DFT results

Within LDA, bismuth at the zinc position in monoclinic Ca₅ZnO₆ (space group C2/m, #12) (1/4 substitution) (remark: doubtful: it includes the strain energy of another functional's geometry) is found to have a substitution energy of 3.10 eV.
the tetragonal LaCoGeN(100) surface (space group P4/nmm, #129) (t_film = 7.6 Å) was studied in PBEsol+DMFT, where its calculated band gap equals 0.00 eV.
Within PBEsol, the orthorhombic plutonium(010) surface (space group Fddd, #70) (t_film = 4.1 Å) is found to have a surface energy of 2.48 J/m².
the orthorhombic TiMo₁₁(010) surface (space group Cmmm, #65) (t_film = 19.9 Å) was studied in r2SCAN, where its work function equals 4.60 eV.
tetragonal nickel aluminate (space group I4₁/amd, #141) was studied in r2SCAN, where its spin polarisation near the Fermi level equals -100 % and its largest spin moment on one atom equals 1.631 μB.
Within PBEsol, the tetragonal LaCuCoP₂(100) surface (space group I4̄m2, #119) (t_film = 3.9 Å) is found to have a mean distance to the nearest neighbour of 2.307 Å, a distance between the film's outermost nuclei of 4.795 Å and a shortest distance between two atoms of 2.147 Å.
Within PET-OMAD-S (machine-learned potential), cubic NaPb₄B₃N₆ (space group Im3̄m, #229) is found to have a bulk modulus of 77 GPa.
Within WC, sulfur at the oxygen position in cubic Ba₂ScAsO₆ (space group Fm3̄m, #225) (1/24 substitution) is found to have a calculated widest gap near the Fermi level of 2.014 eV and a calculated gap between filled and empty levels of 2.014 eV.
Neutral antisite magnesium on the zinc sublattice in hexagonal ordered Mg₀.₅Zn₀.₅S₀.₅Se₀.₅ (space group P6₃mc, #186) (supercell of 32 atoms) was studied in r2SCAN, where its mean outward shift of the defect site's first shell of neighbours equals 0.068 Å and its largest shift of a host atom equals 0.094 Å.
Within PBEsol+SOC, iron at the hafnium position in 1T-hafnium disulfide (1/9 substitution) is found to have a net spin moment of the cell of 1.994 μB, a largest spin moment on one atom of 1.963 μB and a largest orbital moment on one atom, in size of 0.142 μB.
Within PBEsol, the orthorhombic BiAsS₃(010) surface (space group Pnma, #62) (t_film = 5.7 Å) is found to have an electron affinity of 4.50 eV.
Within HSEsol, the trigonal Ru₂Co₃Ni(112̄0) surface (space group P3m1, #156) (t_film = 5.2 Å) (remark: doubtful: it includes the strain energy of another functional's geometry) is found to have a surface energy of 2.59 J/m².
Co substituting for Pd (site 2 of 4) in Pd9AgBi2 (space group P4/mmm) (1 in 18) was studied in MACE-MPA-0 (machine-learned potential), where its substitution energy equals 1.14 eV.
Neutral antisite palladium on the aluminum sublattice in cubic Pd₇Al (space group Fm3̄m, #225) (in the aluminum-rich limit, using a cell of 32 atoms) was studied in mBEEF (remark: doubtful: it includes the strain energy of another functional's geometry), where its formation energy equals 3.22 eV.
LiNbO3-type zinc metastannate (space group R3c, #161) was studied in PBEsol, where its electron effective mass equals 0.19 electron masses.
Within PBEsol, tetragonal CuAu₂₃Si₄ (space group I4/mmm, #139) is found to have a density of states within about 0.4 eV of the Fermi level of 0.313 states/eV per atom.
Selenium at the oxygen position (site 1 of 2) in monoclinic chromyl fluoride (space group P2₁/c, #14) (1/16 substitution) was studied in vdW-DF-cx (remark: doubtful: it includes the strain energy of another functional's geometry), where its substitution energy equals 2.35 eV.
triclinic RbICl (space group P1̄, #2) was studied in HSE06, where its calculated band gap equals 3.00 eV.
Measurements on ScSe (Fm-3m) find a = 5.437 Å (diffraction). Within r2SCAN, B1 scandium monoselenide is found to have a lattice constant a of 5.460 Å.
Within mBEEF, a neutral N vacancy (3-fold site) in HPN2 (space group P212121) (32-atom cell) is found to have a net spin moment of the cell of 1 μB and a largest spin moment on one atom of 0.263 μB.
the tetragonal Ca₄Zn₃In(100) surface (space group I4/mmm, #139) (t_film = 5.2 Å) was studied in r2SCAN, where its work function equals 2.99 eV.
Within r2SCAN, Ga substituting for C in NiC4N6 (space group P42/mnm) (1 in 16) is found to have a calculated widest gap near the Fermi level of 1.269 eV and a calculated gap between filled and empty levels of 1.269 eV.
The (010) surface of Mg2Cd2S3Se (space group Cm) (6.2 Å film) was studied in PBEsol, where its surface energy equals 0.49 J/m².
Tin at the aluminum position in cubic Cu₃AlTe₄ (space group P4̄3m, #215) (1/4 substitution) was studied in r²SCAN+rVV10 (remark: doubtful), where its substitution energy equals 1.29 eV.
Within HSE06, silicon at the niobium position in L12 NbRu₃ (25% Si substitution) is found to have a density of states within about 0.4 eV of the Fermi level of 0.791 states/eV per atom.
the tetragonal BaPt₂Zn₂(100) surface (space group I4/mmm, #139) (t_film = 6.5 Å) was studied in r2SCAN, where its mean distance to the nearest neighbour equals 2.687 Å, its distance between the film's outermost nuclei equals 4.249 Å and its shortest distance between two atoms equals 2.516 Å.
A neutral carbon interstitial defect in orthorhombic Mo₂CrIr₅ (space group Amm2, #38) (supercell of 32 atoms) was studied in r²SCAN+rVV10, where its density of states within about 0.4 eV of the Fermi level equals 0.636 states/eV per atom.
BaInVF6 (space group P3m1) was studied in WC, where its largest spin moment on one atom equals 1.788 μB.
Within r2SCAN, a neutral zinc vacancy defect in spinel zinc cobaltite (28-atom supercell, elemental reference states) is found to have a formation energy of 4.59 eV.
Within LDA, Cs2InCrI6 (space group Fm-3m) (remark: not the ground state) is found to have a magnetic moment of 0.30 μB per atom.
Within PBEsol, lithium at the copper position in cubic NiCuAl₂ (space group Fm3̄m, #225) (1/8 substitution) is found to have a substitution energy of 0.07 eV.
A neutral indium vacancy defect (site 1 of 3) in monoclinic ordered InP₀.₈As₀.₂ (space group C2/m, #12) (30-atom supercell, elemental reference states) was studied in SevenNet-0 (machine-learned potential), where its formation energy equals 1.12 eV.